Calculated properties

| formula | space group | system | theory | remark | calculated smallest valence-to-conduction band gap at the same k-point [eV] | lab value |
|---|---|---|---|---|---|---|
| BiSbTe3 | #160 | free-standing 2D crystal, 2-layer slab | DFT-HSE06 | - | 0.848 | - |
| zincblende TlBi(1 1 0) slab | - | 4.8-Å-thick slab | DFT-r2SCAN | - | 0.869 | - |
| SnGeSb4Se4Te4 | #8 | free-standing 2D crystal, 1 layer thick | r2SCAN+rVV10 | - | 0.308 | - |
| germania | - | (101)-oriented slab, around 7 angstroms thick, outermost oxygen swapped out for sulfur | DFT-PBEsol | - | 1.159 | - |
| aluminium phosphide | - | (110)-oriented slab, around 12 angstroms thick, outermost phosphorus swapped out for nitrogen | HSE06@PBE | - | 1.318 | - |
| lithium antimonide(11-20) slab | #194 | 11.4-Å-thick slab | DFT (LDA) | - | 0.671 | Li3Sb (Fm-3m): smallest direct gap 3.1 eV (film, optical) |
| wurtzite zinc(II) selenide(11-20) slab | #186 | 6.1-Å-thick slab | DFT-r2SCAN | - | 2.807 | bulk ZnSe (wurtzite, P63mc): band gap 2.83 eV (300 K) |
| InGa2P2Sb | #119 | - | DFT-r2SCAN | - | 0.467 | - |
| GeSb2SeTe3 | Cm | sheet, 1 layer | r2SCAN+rVV10 | - | 0.584 | - |
| germanium(0 0 1) slab | - | 5.7 Å film with H-terminated surfaces | DFT (LDA) | - | 1.867 | - |
| sinoite (disilicon dinitride oxide) | - | (0 1 0) surface, 11.0-Å-thick slab | HSE06@PBE | - | 4.780 | - |
| Ga3As2Sb(1 0 0) slab | #44 | 8.3-Å-thick slab | PBE0@PBE | - | 2.316 | - |
| CdBiO2Cl | #11 | free-standing 2D crystal, 2-layer slab | PBE+D3(BJ) | - | 3.068 | - |
| indium monoselenide | #160 | free-standing 2D crystal, 1 layer thick | HSE06@PBE | - | 2.433 | bulk InSe (rhombohedral, R3m): smallest direct gap 1.35 eV |
| Sb2Se3 | Pnma | sheet, 1 layer | HSE06@PBE | - | 1.380 | bulk Sb2Se3 (Pnma): smallest direct gap 1.22 eV |
| SrFI | #129 | free-standing 2D crystal, 2-layer slab | PBE+D3 | - | 4.470 | - |
| chalcopyrite cadmium silicon arsenide(1 1 0) slab | - | 6.3-Å-thick slab | DFT-r2SCAN | - | 0.636 | bulk CdSiAs2 (I-42d): band gap 1.6 eV |
| GeZrO4 | Cmmm | - | DFT-PBE | - | 1.215 | - |
| SnSb2Se2Te2 | #160 | free-standing 2D crystal, 1 layer thick | DFT-HSE06 | - | 0.617 | - |
| CaCl2 | - | (111) film, about 8 Å thick | HSE06@PBE | - | 6.974 | - |
| Ga2TeSe | #160 | free-standing 2D crystal, 2-layer slab | PBE+D3(BJ) | - | 0.908 | GaTe0.5Se0.5 (alloy, monoclinic, C2/m): band gap 1.8 eV (nanostructure, photoluminescence) |
| InGaPSb(11-20) slab | #160 | 4.3-Å-thick slab | DFT (LDA) | - | 1.589 | - |
| CdHg2ZnS4(0 1 0) slab | #8 | 8.2-Å-thick slab | PBE+D4 | - | 1.248 | - |
| GeSc2S4(1 0 0) slab | #119 | 5.2-Å-thick slab | DFT-HSE06 | - | 2.638 | - |
| Bi2Te2Se | #160 | - | RPBE+D3 | - | 0.536 | Bi2Te2Se (R-3m): band gap 0.3 eV |
| Pb4TeSSe2(1 1 0) slab | #99 | 9.2-Å-thick slab | DFT-PBE | - | 0.528 | - |
| aluminum nitride(10-10) slab | - | 16.2-Å-thick slab | DFT-PBE | - | 2.978 | bulk AlN (adamantine, P63mc): band gap 6.2 eV (300 K) |
| B2NP(11-20) slab | #160 | 8.7-Å-thick slab | WC | - | 0.937 | - |
| zinc tin nitride(1 0 0) slab | #29 | 11.8-Å-thick slab | DFT-r2SCAN | doubtful: the gap is so narrow that the bands may be crossed or inverted | 0.286 | - |
| wurtzite aluminum antimonide | - | - | PBE+D2 | - | 1.011 | AlSb (F-43m): smallest direct gap 2.3 eV (300 K) |
| GaAlN2 | P3m1 | (11-20) surface, 9.5 Å film | DFT (LDA) | - | 2.215 | - |
| InAlO3(10-10) slab | #194 | 11.3-Å-thick slab | DFT-PBEsol | - | 1.448 | - |